Computed values

Mo2Se3Te (P3m1), +1.5% uniaxial strain along [0001] | PBE+D3(BJ) (remark: doubtful) | low-frequency dielectric constant 15.9
Mg3Zn3SSe5 (Cm), +0.75% biaxial strain in the (001) plane | HSE06@PBE | calculated bandgap 2.63 eV
Hf3VS8 (P-3m1), +2% (0001) biaxial strain, out-of-plane dimension fixed | LDA+U | net spin moment 0.01 Bohr magnetons per atom
Cd2SeTe (R3m), constrained to the Hg2SeTe lattice | MACE-MPA-0 (machine-learned potential) | K_0 33 GPa
Na2NiCoAs2 (P-4m2), -0.75% biaxial strain in the (110) plane | GGA-PBE | a-axis length 3.955 Å | unit cell dimension c 6.859 Å | calculated density 4.851 g cm⁻³ | mean nearest-neighbour (NN) spacing 2.578 Å | distance from nickel to the closest atom in its first coordination shell 2.380 Å | maximum first-shell bond length around nickel 2.380 Å
CoPt3Ni2 (P2/m) | GGA-PBEsol | average nearest-neighbor distance at the 12-coordinate Co site 2.625 Å
Sr2SnZrO6 (P4/mmm) | GGA-PBE | mean atomic volume 14.2 Å³/atom
SnGeSe2 (Pmn21) | rev-vdW-DF2 | a-axis length 4.035 Å | b-axis length 11.33 Å | unit cell dimension c 4.453 Å | calculated density 5.698 g cm⁻³ | mean nearest-neighbour (NN) spacing 2.686 Å
NiAs-type SnCu (P63/mmc), +0.75% uniaxial strain along [0001] | GGA-PBEsol | mean atomic volume 18.4 Å³/atom; vs experiment: unstrained SnCu (P63/mmc): volume 19.33 Å³/atom (diffraction)
Ga4N2PAs (P3m1), [0001] axis strained by +2.25%, remaining dimensions unchanged | MACE-MPA-0 (machine-learned potential) | ΔE vs. the undeformed cell 4.175 meV atom⁻¹ | σ_uniaxial (tensile > 0) 3.456 GPa
WMoS4, sheet, +2% in-plane biaxial strain | GGA-PBEsol | ionization energy 5.80 eV
Ce2GaSb4As (I4mm) | GGA-PBEsol | formation enthalpy -0.59 eV/atom
SnHgSe2 (R-3m) | r²SCAN | calculated density 7.861 g cm⁻³ | mean nearest-neighbour (NN) spacing 2.929 Å | a-axis length 4.164 Å | unit cell dimension c 20.14 Å | average nearest-neighbor distance at the 6-coordinate Hg site 2.938 Å
K2LiSbI6 (Fm-3m) | GGA-PBEsol | average electron effective mass 0.33 m_0
MgZn2Se3 (Imm2) | r²SCAN | mean atomic volume 23.9 Å³/atom
bcc Fe (Im-3m) | CHGNet 0.3.0 (machine-learned potential) | K_0 109 GPa; vs experiment: bulk modulus 160 GPa (approximate value)
stishovite (SiO2) (P42/mnm), at 4 GPa | GGA-PBEsol | mean atomic volume 7.8 Å³/atom; vs experiment: SiO2 (P42/mnm) at ambient pressure: volume 7.77 Å³/atom (300 K, diffraction)
Hf2ZrTiSi4 (Pm), biaxial ε_∥ = -1.5%, (100) plane | PET-OMAD-S (machine-learned potential) | ΔE vs. the undeformed cell 7.117 meV atom⁻¹ | average of the two in-plane principal stresses (tension taken as positive) -4.778 GPa
Mo2SSe2Te (P3m1) | PBE+D3(BJ) | a-axis length 3.296 Å | unit cell dimension c 12.82 Å | calculated density 7.014 g cm⁻³ | mean nearest-neighbour (NN) spacing 2.522 Å | distance from molybdenum to the closest atom in its first coordination shell 2.426 Å | maximum first-shell bond length around molybdenum 2.698 Å
Mo2Ru3Ag3 (Amm2), +5.4% shear strain between [001] and [010] | GGA-PBEsol | mean nearest-neighbour (NN) spacing 2.609 Å | distance from ruthenium to the closest atom in its first coordination shell 2.487 Å | maximum first-shell bond length around ruthenium 3.232 Å
YSc2Ga3N6 (Cm) | r²SCAN (remark: doubtful) | hole effective mass (harmonic mean over directions) 0.879 m_0
HfSnSeS3, sheet, uniaxially strained by -2% along a shortest lattice vector | CHGNet 0.3.0 (machine-learned potential) | ΔE vs. the undeformed cell 1.234 meV atom⁻¹ | uniaxial stress (tension positive) -0.506 N/m
Li2AgF4 (Cmmm) | GGA-PBEsol (remark: doubtful: the average over energy may be far from the value at the Fermi level itself, and can even change the other way) | DOS near E_F (about ±0.2 eV) 0.679 states/eV per atom
Co2Ni3Si10 (Immm), biaxial ε_∥ = -1%, (001) plane | r²SCAN | DOS near E_F (about ±0.4 eV) 0.146 states/eV per atom